ordered Zr0.5Ti0.5O2 in I-4m2, no. 119, +2% equibiaxial strain in (001)
functional: DFT-PBEsol
calculated band gap: 2.1 eV
measured: unstrained Zr0.5Ti0.5O2 (alloy, Pbcn): band gap = 3.65 eV (diffuse reflectance at room temperature)

beta-Ge3N4 in P63/m, no. 176
functional: DFT-r2SCAN
calculated band gap: 2.6 eV

Hf2ZrTiN4 in Cmmm, at 8 GPa
functional: DFT-PBE
calculated band gap: 0.0 eV

BaZnSbF in P4/nmm, no. 129, lattice fixed to that of BaZnAsF
functional: HSE03
calculated band gap: 0.2 eV

Pb2Sn4S3Se3 in Pm
functional: DFT-PBE
calculated band gap: 0.0 eV

Zn2GeSiN4 in Pc, +1% biaxial strain in the (100) plane
functional: DFT-PBEsol
calculated band gap: 2.4 eV

loellingite FeAs2
functional: HSEsol
calculated band gap: 1.3 eV
measured: band gap = 0.2 eV (marcasite, single crystal, electrical resistivity)

ordered Sn0.75Ge0.25O in C2/m, no. 12
functional: optB88-vdW
calculated band gap: 1.7 eV